Formula, Space group, System, Functional, Remark, Volume per atom [Å³/atom], measured
diiron boride (Fe2B), I4/mcm, (001) plane strained biaxially by +2.4%, r²SCAN+rVV10, doubtful, 9.3, unstrained Fe2B (I4/mcm): volume = 9.24 Å³/atom (diffraction)
Sr4Cd3Ga, Pmm2, -, HISS, -, 34.9, -
YNi2Mg3, P6/mmm, -, r²SCAN-L, -, 18.3, -
In4Al2P5As, P3m1, (0001) plane strained biaxially by -1.6%, PET-OMAD-S (machine-learned potential), -, 23.6, -
silica (SiO2), Ama2, at 12 GPa, HSE06, -, 11.7, SiO2 (P3121) at ambient pressure: volume = 12.58 Å³/atom (diffraction)
PbMoSe3Te, Pm, -, LDA, -, 24.5, -
Ag2Al, C2/c, -, r2SCAN, -, 16.5, -
Ti3Ni4Ge4, Immm, -, r2SCAN, -, 13.7, -
copper indium oxide (CuInO2), C2, -, PBEsol, -, 13.1, CuInO2 (R-3m): volume = 13.60 Å³/atom (diffraction)
NiAs-type PtSn, P63/mmc, +1.5% biaxial strain in the (11-20) plane, PET-OMat-S (machine-learned potential), -, 21.0, unstrained PtSn (P63/mmc): volume = 19.78 Å³/atom (diffraction)
TiWAl10, P312, -, EAM (force field), -, 17.0, -
PdGeSe4, P2/m, (100) plane strained biaxially by +2%, rev-vdW-DF2, -, 22.6, -
Ca4TeSF4, Cmmm, uniaxial [010] strain of +2.4%, MACE-MPA-0 (machine-learned potential), -, 18.7, -
diniobium carbide (Nb2C), P-3m1, -, HSE06, -, 13.9, -
C8H6Br2N2, Pca21, -, HSE06+D3, -, 12.4, -
Ti5Pb3, P63/mcm, -, r2SCAN, -, 20.0, -